First-principles data

yttrium dicarbide (P6/mmm) | PET-OMat-S (machine-learned potential) | elastic tensor component C11 84.72 GPa | elastic tensor component C12 270.2 GPa | elastic tensor component C13 147.3 GPa | elastic tensor component C33 298.0 GPa | elastic tensor component C44 167.2 GPa
cubic double perovskite Ba2CaMoO6 | DFT-PBEsol | static dielectric constant κ 40.2
Sr2AlNbO6 (P4/mmm) | DFT-HSE06 | calculated bandgap energy 1.63 eV
ordered ZnSe0.75Te0.25 (Pmm2) | DFT-PBEsol | calculated bandgap energy 0.91 eV
Sc2YN3 (C2/m) | DFT-PBE | mean density of states in a window of roughly ±0.4 eV centred on EF 0.037 states/eV per atom
Cs4ZnCl6 (Im-3m), +3% uniaxial strain along [001], other dimensions held | DFT-PBEsol | mean distance to the closest neighbouring atom 2.826 angstrom | minimum first-shell distance around Cs 3.390 angstrom | longest Cs bond length in the first coordination shell 3.442 angstrom
ordered Ga0.2Al0.8As (Imm2) | PET-MAD-S 1.6+D3(BJ) (machine-learned potential) (remark: without LO-TO splitting) | top zone-centre optical mode 377 1/cm
ordered Zn0.5Cd0.5Se0.25Te0.75 (C2) | DFT-PBEsol | average volume per atom 29.3 Å^3/atom
CaHgBi (F-43m), on the lattice of CaAuBi | DFT-PBEsol (remark: without LO-TO splitting) | top zone-centre optical mode 184 1/cm
L12 scandium trialuminide (Pm-3m), -0.75% biaxial strain in the (001) plane | DFT (LDA) | mean density of states in a window of roughly ±0.2 eV centred on EF 0.326 states/eV per atom | average Fermi velocity 7.154 10⁵ m/s
ZrSi5C2Ge4 (Cm) | DFT-PBEsol (remark: doubtful) | mean density of states in a window of roughly ±0.4 eV centred on EF 0.112 states/eV per atom
rock-salt PbTe (Fm-3m) | revPBE | calculated bandgap energy 0.75 eV; vs experiment: band gap 0.19 eV (12 K)
TiSiC2 (P63mc), -1.5% uniaxial strain along [0001] | DFT-PBE | average transverse strain 0.333 %
CoV2RuO6 (R3) | DFT (LDA) (remark: doubtful: it includes the strain energy of another functional's geometry) | E_form -1.97 eV/atom
ordered Rb0.6Na0.4Br (I4/mmm), at 8 GPa | SCAN | calculated bandgap energy 5.14 eV
ordered BiSbSe1.5Te1.5 (R3m), +2% uniaxial strain along [11-20] | PET-OMAD-S+D3(BJ) (machine-learned potential) | average volume per atom 28.2 Å^3/atom
wurtzite beryllium oxide (P63mc), -3% uniaxial strain along [0001] | HSE06@PBE | calculated bandgap energy 9.57 eV; vs experiment: unstrained BeO (wurtzite, P63mc): band gap 10.6 eV
rock salt potassium bromide (Fm-3m) | PET-OMAD-S (machine-learned potential) | average volume per atom 35.1 Å^3/atom; vs experiment: volume 35.69 Å³/atom (diffraction)
ordered Mg0.2Zn0.8O (I-4m2), +3% biaxial strain in the (110) plane, other dimensions held | DFT-PBEsol | average electron effective mass 0.17 mₑ
SrLiSn (P63/mmc), +1.5% biaxial strain in the (0001) plane | DFT-PBEsol | E_strained − E_unstrained 2.865 meV/atom | average in-plane normal stress (+ tensile, − compressive) 1.224 GPa
corundum-type indium oxide (R-3c), -1% biaxial strain in the (0001) plane | DFT-PBEsol | average volume per atom 12.6 Å^3/atom; vs experiment: unstrained In2O3 (R-3c): volume 12.61 Å³/atom (diffraction)
TaPbSe2 (P-6m2) | DFT (LDA) | mean density of states in a window of roughly ±0.2 eV centred on EF 0.420 states/eV per atom | average Fermi velocity 5.042 10⁵ m/s
Hf2ZrO6 (P-3m1), at 10 GPa | PET-OMAD-S (machine-learned potential) | average volume per atom 10.3 Å^3/atom
Sn3STe2 (P3m1), P3m1 order with 17% unlike pairs | DFT-PBE | ρ_calc 5.930 g/cm3 | mean distance to the closest neighbouring atom 3.082 angstrom | lattice constant a 4.400 angstrom | unit-cell parameter c 21.49 angstrom